Calculated properties

According to PET-OMat-S (machine-learned potential), ZrTa2C (zirconium tantalum carbide) (Cmmm) (biaxially strained by -1% in the (001) plane) has a wavenumber of the lowest-lying optical phonon at the Brillouin zone centre (negative if imaginary) of 124.7 cm⁻¹. At the DFT (r2SCAN) level, VIr2Rh intermetallic (P4/mmm) (biaxially strained by +1% in the (110) plane) shows a wavenumber of the lowest-lying optical phonon at the Brillouin zone centre (negative if imaginary) of 96.67 cm⁻¹. According to hybrid DFT (HSE06), Cs2RbTlF4 (P2/m) has an a of 7.180 Å, a b of 4.148 Å, a c-axis length of 7.194 Å, a calculated density of 5.187 g/cm3, an average nearest-neighbor distance of 2.899 Å and an interaxial angle β in the conventional cell of 109.3 °. At the DFT (r2SCAN) level, Ba2AlBiO6 (barium aluminum bismuth oxide) (Fm-3m) (remark: without LO-TO splitting) shows a maximum zone-center phonon frequency (no LO-TO splitting) of 685 cm⁻¹. According to DFT (r2SCAN), Ba2CaCl6 (barium calcium chloride) (P-62m) (lattice parameters set to Ba2SrCl6 values) has a calculated smallest valence-to-conduction band gap at the same k-point of 4.817 eV. According to PET-MAD-S 1.6 (machine-learned potential), Ga5AlP5As (P3m1) has a ΔHf of -0.52 eV atom⁻¹. According to DFT (PBEsol), CsMgAuSe2 (cesium magnesium gold selenide) (Cmme) has a mean atomic volume of 28.8 Å³/atom. At the vdW-DF2 level, AgGa2AsTe2 (I-4m2) shows a max. Γ phonon freq. (computed cell) of 211.2 cm⁻¹. At the PBEsol+SOC level, FrCsAgInCl6 (F-43m) shows a mean atomic volume of 28.2 Å³/atom. At the hybrid DFT (HSE06) level, Sr2Ca2Sb2S (I4/mmm) (lattice parameters set to Sr2Ca2Bi2S values) shows a calculated E_gap of 1.46 eV. According to DFT (r2SCAN), TaCoCu4 intermetallic (F-43m) (lattice parameters set to TaIrCu4 values) (remark: doubtful: the cells may be in different spin or electronic states, so their differences needn't come from the stated change) has a wavenumber of the lowest-lying optical phonon at the Brillouin zone centre (negative if imaginary) of 89.18 cm⁻¹. According to hybrid DFT (HSE06), PtTiCu2 intermetallic (Cmmm) has a mean atomic volume of 13.8 Å³/atom. According to PET-OMat-S (machine-learned potential), MnAl4 intermetallic (Im-3m) has a mean atomic volume of 17.7 Å³/atom. According to hybrid DFT (HSE06), Hf2PbGeO8 (Cmm2) (lattice parameters set to Hf2SnGeO8 values) has a calculated E_gap of 3.32 eV. At the r²SCAN+SOC level, Sc3LaAl8 intermetallic (P3m1) shows a calculated E_gap of 0.00 eV. According to r²SCAN+rVV10, MgMn2Au3 intermetallic (P4/mmm) (remark: not the ground state) has a ΔHf of -0.40 eV atom⁻¹. According to MGGAC, BaCaBeSb2 (barium calcium beryllium antimonide) (Cmc21) has a calculated E_gap of 0.78 eV. According to HLE17, Mg2HgZn2Te5 (magnesium mercury zinc telluride) (R3m) (at 1 GPa) has a calculated E_gap of 1.25 eV. At the DFT (r2SCAN) level, La2HfO5 (Cmcm) shows a calculated E_gap of 3.99 eV. According to MACE-MPA-0 (machine-learned potential), SrNi3ZnAl intermetallic (P2/m) has a wavenumber of the lowest-lying optical phonon at the Brillouin zone centre (negative if imaginary) of 99.72 cm⁻¹. According to HSE03+SOC, NaSrCaInBr6 (R3) (lattice parameters set to NaCaCdInBr6 values) has a calculated E_gap of 3.71 eV. In the lab, MgGa2Se4 (defect chalcopyrite-like, tetragonal, I-4) shows a band gap of 2.96 eV (powder, 300 K, UV-Vis-NIR diffuse reflectance). According to GW (G0W0 from r²SCAN), MgGa2Se4 (magnesium gallium selenide) (Fd-3m) has a calculated smallest valence-to-conduction band gap at the same k-point of 1.681 eV. At the hybrid DFT (HSE06) level, TaNbGe3As (Cm) shows a ΔHf of -0.15 eV atom⁻¹. At the AM05 level, ZrTi5W2Zn4 intermetallic (I4/mmm) shows a density of states N(E) averaged over approximately EF ± 0.4 eV of 0.895 states/eV per atom.